Calculated properties

Formula & Symmetry & Case & Theory & Remark & Result & lab value \\
\hline
Sb2Se2Te & R3m, No. 160 & chlorine substitutional on selenium (6-fold site), 1 in 14 & r²SCAN+D3(BJ) & - & lattice constant a 4.157 Å; lattice constant c 29.29 Å; mean distance from the doped site to its 6 nearest neighbours 3.104 Å; change in volume per atom 1.237 % & - \\
Pb6Se5Te & Pmmm, No. 47 & sulfur substitutional on selenium (site 2 of 3), 1 in 20 & r2SCAN meta-GGA & - & lattice constant a 4.399 Å; lattice constant b 6.254 Å; lattice constant c 13.21 Å; mean distance from the doped site to its 6 nearest neighbours 3.058 Å; change in volume per atom -0.411 % & - \\
GaInN2 & Pm, No. 6 & scandium substitutional on indium (site 2 of 3), 1 in 6 & r2SCAN meta-GGA & - & lattice constant a 5.820 Å; lattice constant b 3.339 Å; lattice constant c 8.235 Å; mean distance from the doped site to its 4 nearest neighbours 2.087 Å; change in volume per atom -0.666 % & - \\
Nb8N & P4_2/mnm, No. 136 & carbon substitutional on nitrogen, 1 in 4 & r2SCAN meta-GGA & - & lattice constant a 9.614 Å; lattice constant c 3.265 Å; mean distance from the doped site to its 6 nearest neighbours 2.191 Å; change in volume per atom 0.290 % & - \\
Fe2V3 & P4/mmm, No. 123 & - & r2SCAN meta-GGA & doubtful & lattice constant a 2.941 Å; lattice constant c 14.74 Å; density 6.890 g/cm³; mean distance to the nearest neighbour 2.542 Å; shortest distance between two atoms 2.537 Å & - \\
LaYPd5Ga2 & P4/mmm & Pb substituting for Ga, 1 in 8 & r2SCAN meta-GGA & - & lattice constant a 4.295 Å; lattice constant c 9.215 Å; mean distance from the doped site to its 5 nearest neighbours 2.690 Å; change in volume per atom 1.977 % & - \\
BaSr2RhO5 & Immm & Bi substituting for Rh, 1 in 4 & r2SCAN meta-GGA & - & lattice constant a 3.951 Å; lattice constant b 6.010 Å; lattice constant c 11.81 Å; mean distance from the doped site to its 6 nearest neighbours 2.067 Å; change in volume per atom 3.212 % & - \\
Ga4Cu3InO8 & Pmm2, No. 25 & lead substitutional on gallium (site 1 of 2), 1 in 8 & r2SCAN meta-GGA & - & lattice constant a 3.038 Å; lattice constant b 12.00 Å; lattice constant c 5.261 Å; mean distance from the doped site to its 6 nearest neighbours 2.204 Å; change in volume per atom 5.498 % & - \\
GeBi2Se4 & R-3m, No. 166 & - & r²SCAN+rVV10 & - & lattice constant a 4.089 Å; lattice constant c 39.22 Å & - \\
rock salt LaAs & Fm-3m, No. 225 & - & DFT (PBEsol) & - & lattice constant a 6.110 Å; density 6.228 g/cm³; mean distance to the nearest neighbour 3.055 Å; mean distance from La to its 6 nearest neighbours 3.055 Å & a = 6.13 Å (NaCl type (B1)) \\
KPF6 & R-3, No. 148 & oxygen substitutional on fluorine, 8.33% O & r2SCAN meta-GGA & - & lattice constant a 7.164 Å; lattice constant c 7.076 Å; mean distance from the doped site to its nearest neighbour 1.658 Å; change in volume per atom 1.025 % & - \\
Gd3CI3 & P2_1/m, No. 11 & - & DFT (PBEsol) & - & lattice constant a 8.568 Å; lattice constant b 3.881 Å; lattice constant c 11.63 Å & - \\
RhPdZnAl & P4mm & Fe substituting for Rh, 1 in 8 & r2SCAN meta-GGA & - & lattice constant a 3.007 Å; lattice constant c 5.969 Å; mean distance from the doped site to its 14 nearest neighbours 2.724 Å; change in volume per atom -0.767 % & - \\
AuPd7 & Fm-3m, No. 225 & cobalt substitutional on palladium (next to 2 Au and 10 Pd), 1 in 28 & r2SCAN meta-GGA & - & lattice constant a 7.862 Å; mean distance from the doped site to its 12 nearest neighbours 2.743 Å; change in volume per atom -0.427 % & - \\
Sc2GeTe4 & I-4m2, No. 119 & - & r2SCAN meta-GGA & - & lattice constant a 5.911 Å; lattice constant c 11.71 Å; density 5.462 g/cm³; mean distance to the nearest neighbour 2.909 Å; shortest distance between two atoms 2.887 Å & - \\
Ga3Mg & I4/mmm, No. 139 & lithium substitutional on gallium (site 1 of 2), 16.7% Li & r2SCAN meta-GGA & - & lattice constant a 4.087 Å; lattice constant c 8.336 Å; mean distance from the doped site to its 12 nearest neighbours 2.901 Å; change in volume per atom -2.406 % & - \\
Ti2Hf3N5 & I4/mmm, No. 139 & - & r2SCAN meta-GGA & - & lattice constant a 3.128 Å; lattice constant c 22.26 Å & - \\
Ga4In2P5As & R3, No. 146 & germanium substitutional on phosphorus (next to 4 Ga), 1 in 10 & r2SCAN meta-GGA & - & lattice constant a 6.896 Å; lattice constant c 19.83 Å; mean distance from the doped site to its 4 nearest neighbours 2.467 Å; change in volume per atom 1.271 % & - \\
Zn2AgZr & P4/mmm, No. 123 & copper substitutional on zinc, 1 in 16 & r2SCAN meta-GGA & - & lattice constant a 3.128 Å; lattice constant c 6.873 Å; mean distance from the doped site to its 13 nearest neighbours 2.923 Å; change in volume per atom -0.457 % & - \\
Nb4Ba3KO12 & P4/mmm, No. 123 & - & r2SCAN meta-GGA & - & lattice constant a 5.763 Å; lattice constant c 8.152 Å & - \\
CoK2CsO2 & I4/mmm, No. 139 & - & r2SCAN meta-GGA & - & lattice constant a 5.268 Å; lattice constant c 9.721 Å & - \\
CaZnGe & P-6m2 & - & r2SCAN meta-GGA & - & lattice constant a 4.234 Å; lattice constant c 12.69 Å & - \\
Ga3AlAs4 & Pmm2 & Si substituting for Ga (site 2 of 2), 16.7% Si & DFT (PBEsol) & - & lattice constant a 4.053 Å; lattice constant b 8.066 Å; lattice constant c 5.631 Å; mean distance from the doped site to its 4 nearest neighbours 2.410 Å; change in volume per atom -0.003 % & - \\
famatinite Cu3SbS4 & I-42m & Hf substituting for Sb, 1 in 4 & r2SCAN meta-GGA & - & lattice constant a 5.365 Å; lattice constant c 10.73 Å; mean distance from the doped site to its 4 nearest neighbours 2.408 Å; change in volume per atom -0.351 % & - \\
Sn3Ga2Sr3 & P2_1/m, No. 11 & zinc substitutional on tin (9-fold site), 1 in 12 & r2SCAN meta-GGA & - & lattice constant a 4.694 Å; lattice constant b 16.08 Å; lattice constant c 6.560 Å; mean distance from the doped site to its 2 nearest neighbours 2.659 Å; change in volume per atom -0.976 % & - \\
A15 PtV3 & - & molybdenum substitutional on vanadium, 1 in 24 & r2SCAN meta-GGA & - & lattice constant a 4.793 Å; mean distance from the doped site to its 14 nearest neighbours 2.803 Å; change in volume per atom 0.600 % & - \\
Hf4PtS10 & C2/m & - & r²SCAN+D3(BJ) & - & lattice constant a 21.59 Å; lattice constant b 3.612 Å; lattice constant c 8.611 Å; density 6.264 g/cm³; mean distance to the nearest neighbour 2.496 Å; β of the conventional cell 103.9 ° & - \\
half-Heusler PtTiGe & - & - & DFT (PBEsol) & - & lattice constant a 5.920 Å & a = 5.935 Å (powder, diffraction) \\
Sn5S8Se2 & C2/m, No. 12 & - & r²SCAN+D3(BJ) & - & lattice constant a 13.65 Å; lattice constant b 3.694 Å; lattice constant c 14.13 Å; density 4.706 g/cm³; mean distance to the nearest neighbour 2.582 Å; β of the conventional cell 92.66 ° & - \\
Y2S3 & Pnma & - & HSE06 hybrid DFT & - & lattice constant a 10.61 Å; lattice constant b 3.863 Å; lattice constant c 10.47 Å; density 4.242 g/cm³; mean distance to the nearest neighbour 2.769 Å; shortest distance between two atoms 2.738 Å & Y2S3 (monoclinic, P21/m): density 3.87 g/cm³ (theoretical density) \\
SrLaAsSe & R3m & - & r2SCAN meta-GGA & - & lattice constant a 4.420 Å; lattice constant c 21.71 Å & - \\
In2Al3PSb4 & Imm2 & Ge substituting for Sb (site 2 of 4), 1 in 20 & r2SCAN meta-GGA & - & lattice constant a 4.337 Å; lattice constant b 4.344 Å; lattice constant c 31.06 Å; mean distance from the doped site to its 4 nearest neighbours 2.532 Å; change in volume per atom -0.885 % & - \\